When Mo2NiRh (space group Pmm2, orthorhombic) is calculated with r2SCAN, the density of electronic states g(E) within roughly 0.2 eV on either side of the Fermi level is 0.740 states/eV per atom, the Fermi-surface average of vF is 4.123 10⁵ m/s, the ħω_p (directional average) is 5.572 eV and the mean ρ0 × λ over crystal directions is 8.121 10⁻¹⁶ Ω m².

When ordered Sr0.5Ca0.5S3 (space group P-4, tetragonal) is calculated with r²SCAN+D3(BJ), the direction-averaged optical dielectric constant is 6.233 and the directionally averaged long-wavelength refractive index is 2.497.

We ran MACE-MPA-0 (machine-learned potential) on Pb4CdS3Se2 (space group R3m) and found that its V/N is 27.0 Å³ per atom.

When PdSn (space group P63/mmc) is calculated with r2SCAN, the V/N is 20.1 Å³ per atom. When PdSn (Pnma) is measured, the volume is 18.74 Å³/atom (diffraction).

When Rh2In3 (space group P-3m1, trigonal) is calculated with HSE03, the density of electronic states g(E) within roughly 0.2 eV on either side of the Fermi level is 0.548 states/eV per atom.

We ran r²SCAN+SOC on Zr2TaCN (space group C2) and found that its density of electronic states g(E) within roughly 0.2 eV on either side of the Fermi level is 0.319 states/eV per atom.

When ZrTaTi2Ge2 (space group P4mm, tetragonal) is calculated with PET-OMat-S (machine-learned potential), the V/N is 17.3 Å³ per atom.

When ordered Mg0.75Zn0.25O (space group P3m1, trigonal) (+1% axial strain in the [0001] direction) is calculated with HSE06, the theoretical energy band gap is 3.70 eV.

We ran PBEsol on W4Al3 (space group I4/mmm, tetragonal) and found that its electron-phonon resistivity at 300 K is 73.0 μΩ·cm.

When NiAlAs (space group F-43m, cubic) (in the NiAlP lattice) is calculated with SCAN, the magnetic moment per atom is 0.00 Bohr magnetons per atom.

When Lu3NbN4 (space group Cmmm) is calculated with WC, the density of electronic states g(E) within roughly 0.2 eV on either side of the Fermi level is 0.251 states/eV per atom.

We ran MACE-MPA-0 (machine-learned potential) on Ba2Zn2SiGe (space group P-6m2, hexagonal) and found that its Hill shear modulus is 24.72 GPa, its Hill Young's modulus EH is 62.15 GPa, its c11 is 85.66 GPa, its c12 is 28.68 GPa, its c13 is 25.31 GPa and its c33 is 60.28 GPa.

When InGa3Al2N6 (space group P3m1, trigonal) is calculated with PBEsol, the theoretical minimum direct band gap is 1.100 eV.

We ran PBEsol on Pt2Pd (space group Fmmm, orthorhombic) and found that its theoretical energy band gap is 0.00 eV.

When SrPb3S4 (space group Cmmm) is calculated with HLE17 (remark: doubtful), the harmonic average of the effective mass of holes over crystal directions is 0.236 mₑ.

When Ta3Ir4Cu (space group Pmmm, orthorhombic) is calculated with PBEsol (remark: without LO-TO splitting), the maximum zone-center phonon frequency (no LO-TO splitting) is 198 cm-1.